Computed values

With an optimally tuned hybrid (PBE-based), we obtain for Ruddlesden-Popper dibarium stannate (I4/mmm, No. 139) a tuned short-range exact-exchange mixing parameter of 23.3 % and a WF spread Ω for the orbital used to tune the hybrid of 1.45 Å². With r²SCAN+rVV10, we obtain for Cs2PtI4 (P4/mmm) a theoretical density of 4.71 g/cm3, a decomposition energy (negative if stable) of 72 meV/atom and an atomization energy per atom of 2.99 eV per atom. With r²SCAN+rVV10, we obtain for rhombohedral AgF6Li (R-3, No. 148) a net spin moment of 0.00 μ_B/atom. Calculations on TiC on 1.8 nm HfO2 and 0.7 nm SiO2, oxygen plane with 2 N with PBE yield a threshold voltage V_th of -0.381 V, an effective work function (EWF) of 3.82 eV and a W_sep of 6.01 J/m^2. Calculations on TlBiO2(NO3)2 (Pba2) with r²SCAN+rVV10 yield a ΔH_f of -0.65 eV per atom. Measurements on K2PdF6 (P-3m1) find a formation enthalpy of -2040 kJ/mol (at 298 K, by solution calorimetry). Calculations on trigonal potassium hexafluoropalladate(IV) (K2PdF6) (P-3m1, No. 164) with r²SCAN+rVV10 yield a ΔH_f of -2.37 eV per atom. Experiment gives CaHPO4 (P-1) a density of 2.92 g/cm³ (298 K). Calculations on monoclinic DCPA (CaHPO4) (C2, No. 5) with r2SCAN yield a theoretical density of 2.95 g/cm3, a decomposition energy (negative if stable) of 25 meV/atom and an atomization energy per atom of 5.30 eV per atom. Calculations on orthorhombic B2CaRh2(111) (Fddd, No. 70) with r²SCAN+rVV10 yield a WF of 3.38 eV.